N4 Nb2 Ta1 V1 [P3m1] by hybrid DFT (HSE06) => theoretical band gap E_g 0.00 eV
Po3 S1 Sr4 [Pm-3m] by r²SCAN+D3(BJ)-ATM => theoretical band gap E_g 2.12 eV
Ba2 La1 O6 Ru1 [P-1] by B3PW91 (remark: not the ground state) => theoretical band gap E_g 2.37 eV
rock-salt cadmium(II) selenide, under biaxial strain of +2% in the (001) plane, other dimensions fixed by optB86b-vdW => theoretical band gap E_g 0.00 eV [measured: unstrained CdSe (hexagonal, P63mc): band gap 1.7 eV]
SnBi2Te4 [R-3m] by optB88-vdW => theoretical band gap E_g 0.51 eV
Cr2 Hf2 N6 Nb1 Ti1 [C2] by DFT-LDA => theoretical band gap E_g 0.00 eV
LaCoH6 [R-3m], -1.5% biaxial strain in the (0001) plane, other dimensions held by DFT-LDA => theoretical band gap E_g 1.56 eV
antifluorite Li2Te [Fm-3m], -1.5% biaxial strain in the (001) plane by hybrid DFT (HSE06) => theoretical band gap E_g 3.09 eV
Ga1 Na1 S2 [P-3m1] by DFT (PBEsol) => theoretical band gap E_g 1.54 eV
Ta2Tl [I4/mmm] by DFT-LDA => theoretical band gap E_g 0.00 eV
B6 C1 [R-3m] by BEEF-vdW => theoretical band gap E_g 0.00 eV
In (indium metal) [P6_3/mmc], starting from the P63/mmc structure by hybrid DFT (HSE06) => theoretical band gap E_g 0.00 eV [measured: In (phase not stated): band gap 0 eV (a metal, no gap)]
Al1 Ga2 N4 Sc1 [P2/m], at the lattice parameters of ScIn2AlN4 by hybrid DFT (HSE06) => theoretical band gap E_g 1.87 eV
AgAlSe2 (silver aluminium diselenide) [P-4m2], under biaxial strain of +0.75% in the (001) plane by hybrid DFT (HSE06) => theoretical band gap E_g 1.80 eV [measured: unstrained AgAlSe2 (I-42d): band gap 2.55 eV]
Ag2TeS [Cmc21] by hybrid DFT (HSE06) => theoretical band gap E_g 0.00 eV
Au2AgCu [P4/mmm] by WC => theoretical band gap E_g 0.00 eV